Al substituting for Ge (site 4 of 7) in Ge7Si3 in Cm (1 in 21) was studied in GGA-PBE, where its lattice parameter a equals 6.951 Å, its unit-cell parameter b equals 4.015 Å, its lattice parameter c equals 16.54 Å, its average of the 4 shortest interatomic distances from the doping site equals 2.462 Å and its relative change in volume per atom equals 0.255 %.

The (1 1 0) surface plane of copper indium telluride (CuInTe₂) in I4̄2d (slab thickness = 6.5 Å) was studied in HSE, where its ionization potential (IP) equals 5.36 eV.

A neutral v_Be center (next to 3 P) in K₂Be₂AsP in P6̄m2 (24-atom cell, μ_i = μ_i(pure element)) was studied in MACE-MPA-0 (machine-learned potential), where its defect formation energy equals 1.99 eV.

RbKBa₃Sr₃ in Pm was studied in r²SCAN+D4, where its density of states N(E) averaged over approximately E_F ± 0.4 eV equals 1.355 states/eV per atom.

An O_N center in calcium nitride hydride (Ca₂NH) in P3̄m1 (substitution level 1/9) was studied in GGA-PBE, where its substitution energy E_sub equals -3.16 eV.

Cd₄Se₃S in P4̄3m was studied in GGA-PBE, where its volume per atom equals 28.8 Å³/atom.

Within GGA-PBEsol, Ru3IrNi2Al6 in P4mm is found to have a lattice parameter a of 4.156 Å and a lattice parameter c of 8.894 Å.

Within MACE-MPA-0 (machine-learned potential), RuRhCoAl₃(0 1 0) in Amm2 (slab thickness = 6.2 Å) is found to have a surface formation energy of 2.17 J/m^2.

Nb2VCN2 in I4/mmm was studied in GGA-PBEsol, where its heat of formation equals -0.99 eV per atom.

ScNbN₂O in Cmmm was studied in MACE-MPA-0+D3(BJ) (machine-learned potential), where its volume per atom equals 16.3 Å³/atom.

In substituting for Mg (next to 10 Mg and 2 Sb) in Mg6CuSb in Amm2 (8.33% In) was studied in r²SCAN+rVV10, where its density of states N(E) averaged over approximately E_F ± 0.4 eV equals 0.308 states/eV per atom.

Within rVV10, a sheet of In2SeS in R3m (4 layers) (remark: doubtful) is found to have an ionization potential (IP) of 5.59 eV.

Bi₂InSbTe₆ in Cm was studied in PET-OMat-S+D3(BJ) (machine-learned potential), where its heat of formation equals -0.20 eV per atom.

Within PET-OMat-S (machine-learned potential), a neutral v_N center (site 3 of 8) in SiGe₅N₈ in Pm (28-atom cell, μ_i = μ_i(pure element)) is found to have a defect formation energy of 2.29 eV.

Within GGA-PBE, elpasolite cesium silver antimony chloride is found to have a lattice parameter a of 10.83 Å, a density of 3.699 g/cm³, a mean NN distance of 2.912 Å and a mean Cs–neighbor distance (12 nearest neighbors) of 3.830 Å. Measurements on it find a = 10.664 Å (213 K, diffraction).

Within GGA-PBE, CoAg(112̄0) in R3̄m (slab thickness = 5.3 Å) is found to have a computed band-gap energy of 0.00 eV.